Formula; Space group; measured; Functional; Average volume per atom [A^3/atom]
ZnNi3B2; #12; volume = 9.49 Å³/atom (293 K, diffraction); r²SCAN; 9
ReW7CuBa23O48; #216; -; r2SCANh; 17
Mo6Sc2N9; #193; -; r²SCAN; 11
Ba3CaAs2F2; P21; -; HSE06+D3; 27
LiFe3Rh4; Im-3m; -; r²SCAN; 13
InLaSbN; #156; -; HSE06; 25
Au3Pt7Se20; #12; -; r2SCAN+rVV10; 21
Tb2PbI2; #164; -; r2SCAN+rVV10; 36
NbAgO4; #2; -; r²SCAN; 13
Ga11ZnCd11Ag12GdTe36; #8; -; r2SCAN+rVV10; 32
Na2Ba4C12H7; #187; -; r2SCAN+rVV10; 14
TaSn11Mg5CuO30; #8; -; HSE06; 13
RuNiZr2Si2; #26; -; r²SCAN; 15
CoVP; #189; -; r²SCAN; 11
Nb5GaO12; #65; -; r²SCAN; 12
Ga2Fe2SmLa3O12; #155; -; r²SCAN; 12
AuFe2; #129; -; r²SCAN; 14
cinnabar-type CdTe; -; CdTe (F-43m): volume = 34.01 Å³/atom (diffraction); HSE06+D3; 30
Pd4AsS7; #1; -; r²SCAN; 19
AuCuBa; #194; -; r2SCAN+rVV10; 26
Ti3AlNdPb2SrO12; #15; -; r²SCAN; 12
IrSiAs; #31; -; r²SCAN; 16
Mo2LaTlO8; #82; -; HSE06; 16
Ga2La4O; #139; -; r²SCAN; 28